| Formula | Space group | System | expt. | Functional | Result |
|---|---|---|---|---|---|
| Fe₂CrO₄ | Imma | - | Fe2CrO4 (spinel, Fd-3m): saturation moment per atom 0.292 μB (10 K) | r2SCAN | magnetic moment per atom 0.41 μ_B/atom |
| NiAs-type TiTe | P63/mmc | - | volume 20.34 Å³/atom (diffraction) | PBE | mean atomic volume 21.4 Å3/atom |
| MnOsO₄ | C2/m | - | - | r2SCAN+U | volumetric mass density 7.89 g cm⁻³ |
| MoBrCl₂ | R3̄c | - | - | r2SCAN+U+rVV10 | volumetric mass density 3.83 g cm⁻³; formation energy with respect to competing phases 57 meV per atom |
| Rb2PdH6 | Fm-3m | - | - | HSE06 | computed band gap 4.46 eV |
| Mn₅Ni₄Be₂Sb | P4/mmm | - | - | r2SCAN+rVV10 | volumetric mass density 7.22 g cm⁻³; formation energy with respect to competing phases 58 meV per atom; atomization energy per atom 4.20 eV/atom; density of states at the Fermi level 0.29 per eV per atom |
| KIr4ZnGaP2 | P4/mmm | no spin | - | r2SCAN | volumetric mass density 10.66 g cm⁻³; atomization energy per atom 5.02 eV/atom; density of states at the Fermi level 0.28 per eV per atom |
| Sr3Mg2Cu2P4 | P-3m1 | - | - | r2SCAN | ε∞ (r2SCAN) 8.81 |
| TiTaRu₂ | Fm3̄m | - | - | PBE | volumetric mass density 11.67 g cm⁻³; formation energy with respect to competing phases -10 meV per atom; atomization energy per atom 7.27 eV/atom; density of states at the Fermi level 0.90 per eV per atom |
| Tl2Cd2Te3 | C2/m | - | - | r2SCAN | volumetric mass density 6.74 g cm⁻³; formation energy with respect to competing phases 19 meV per atom; atomization energy per atom 2.33 eV/atom |
| LiMgTaO₄ | Imma | - | - | r2SCAN | magnetic moment per atom 0.00 μ_B/atom |
| LiEuAlF₆ | P3̄1c | - | - | r2SCAN | formation energy from the elements -3.81 eV/atom |
| K2BaO2 | C2/c | - | - | HSE06 | formation energy from the elements -1.57 eV/atom |
| Na₂BiRuO₆ | R3̄ | - | - | r2SCAN | computed direct gap Eg^dir 1.03 eV |
| HeZnTe | F4̄3m | - | - | HSE06 with spin-orbit coupling | overall proportion of CBM spin polarization along one axis from HSE06 33 %; valley splitting at the valence band maximum (HSE06) 0.000 meV; difference between the minimum direct gap and the fundamental gap (HSE06+SOC) 0.36 eV |
| SrCa₂Ga₆ | P6/mmm | - | - | r2SCAN | magnetic moment per atom 0.00 μ_B/atom |